Computed values

Compound & Space group & System & Theory & Remark & Result & experimental value \\
\hline
La4AsO2 & P3, no. 143 & - & r2SCAN+rVV10 & - & max. atomic moment 0.13 μB; magnetization 0.01 T; absolute spin polarisation at the Fermi level 9 %; energy by which FM order is favored over the best competing order 20 meV per magnetic atom & - \\
NiV2O6 & P42/mnm, no. 136 & - & r2SCAN+U & - & net spin moment 0.00 Bohr magnetons per atom & - \\
rutile PtO2 & - & - & DFT-r2SCAN & - & cell volume per atom 10.9 Å^3/atom & - \\
NiZrSnO6 & P321, no. 150 & - & r2SCAN+U+rVV10 & - & cell volume per atom 10.9 Å^3/atom & - \\
Sc15Ru16N15 & P3, no. 143 & non-spin-polarized & DFT-r2SCAN & - & E_f -1.23 eV atom⁻¹ & - \\
CuZrO3 & P21, no. 4 & - & DFT-r2SCAN & - & cell volume per atom 11.2 Å^3/atom & - \\
AlSiSe3 & P-31m, no. 162 & - & DFT-HSE06 & - & theoretical E_g^dir 2.98 eV & - \\
NaMgIrH6 & F-43m & - & DFT-r2SCAN & - & theoretical density 5.17 g/cc; signed distance to the hull of all other phases (positive above) 22 meV/atom; E_coh per atom 3.11 eV atom⁻¹ & - \\
ordered Hf0.875Zr0.125O2 & P1, no. 1 & - & PBE0 & - & theoretical band gap including spin-orbit coupling 6.67 eV; theoretical density 9.90 g/cc; signed distance to the hull of all other phases (positive above) 23 meV/atom & - \\
NaTl3Lu2Mn2Sc2S10 & P3m1, no. 156 & - & DFT-r2SCAN & - & max. atomic moment 4.13 μB; magnetization 0.00 T; energy by which FM order is favored over the best competing order -167 meV per magnetic atom & - \\
defect chalcopyrite ZnGa2Se4 & I-4 & - & derived from AFQMC on cohesion (with the RPA's size correction) & - & electron correlation contribution to the cohesive energy 1.39 eV atom⁻¹ & - \\
CsRa4B3N6 & Im-3m, no. 229 & - & DFT-r2SCAN & - & E_f -0.95 eV atom⁻¹ & - \\
Ac4Ni3Pt2Hf5Ge4As2F10 & R3m & - & DFT-HSE06 & - & net spin moment 0.00 Bohr magnetons per atom & - \\
Mg3MoN4 & P-62m, no. 189 & - & DFT-r2SCAN & - & cell volume per atom 10.3 Å^3/atom & - \\
Cu2BeO4 & Fd-3m, no. 227 & - & DFT-r2SCAN & - & bulk modulus B_0 205 GPa & - \\
SiTeO5 & P-3c1, no. 165 & - & r2SCAN+rVV10 & - & net spin moment 0.00 Bohr magnetons per atom & - \\
Ta2VN5 & C2/m & - & DFT-r2SCAN & - & E_f -1.06 eV atom⁻¹ & - \\
Ga4O3 & Pbca, no. 61 & - & DFT-r2SCAN & - & theoretical density 5.16 g/cc; signed distance to the hull of all other phases (positive above) 53 meV/atom; E_coh per atom 4.30 eV atom⁻¹; DOS(E_F) 0.03 per eV per atom & - \\
MgB4N4 & P-3m1, no. 164 & - & DFT-HSE06 & - & theoretical energy gap 3.36 eV & - \\
Cs2Ag4CdFe6F26 & R-3m & - & DFT-r2SCAN & - & magnetisation μ₀M with spins free to rotate 0.00 T; stabilization energy of the lowest collinear or noncollinear state relative to the ferromagnet 87 meV per magnetic atom & - \\
wurtzite AlN & - & - & DFT-HSE06 & - & cell volume per atom 10.4 Å^3/atom & volume = 10.43 Å³/atom (diffraction) \\
Sc21Ge13Si & Cmme & no spin & DFT-r2SCAN & - & E_f -0.90 eV atom⁻¹ & - \\
FeCoSi & P-62m & - & DFT-r2SCAN & - & E_f -0.28 eV atom⁻¹ & - \\
Ti4In3B2 & P-6m2, no. 187 & - & DFT-r2SCAN & - & theoretical density 6.42 g/cc; signed distance to the hull of all other phases (positive above) 68 meV/atom; E_coh per atom 4.75 eV atom⁻¹; DOS(E_F) 0.52 per eV per atom & - \\
CuGa2PN4 & I-42m, no. 121 & - & DFT-r2SCAN & - & net spin moment 0.00 Bohr magnetons per atom & - \\
CrB-type MnB & - & (1 1 1) surface plane & DFT-r2SCAN & - & E_vac − E_F 4.84 eV & - \\
Na4MnO4 & Fmm2, no. 42 & - & r2SCAN+U & - & bulk modulus B_0 56 GPa & - \\
Zr2TiO6 & P212121, no. 19 & - & DFT-r2SCAN & - & E_f -3.54 eV atom⁻¹ & - \\
PdTiO2 & Pmma, no. 51 & - & r2SCAN+U & the magnetic order is undecided & net spin moment 0.04 Bohr magnetons per atom & - \\
Li6Mg7HfP8 & F-43m, no. 216 & - & r2SCANh & - & theoretical band gap including spin-orbit coupling 2.39 eV; theoretical density 2.47 g/cc; signed distance to the hull of all other phases (positive above) 69 meV/atom & - \\
NbO2 & P21/c, no. 14 & - & DFT-r2SCAN & - & max. atomic moment 0.33 μB; magnetization 0.00 T; absolute spin polarisation at the Fermi level 0.00 %; energy by which FM order is favored over the best competing order -26.1 meV per magnetic atom & - \\
Rh2Si & Pnma, no. 62 & - & DFT-r2SCAN & - & E_f -0.75 eV atom⁻¹ & - \\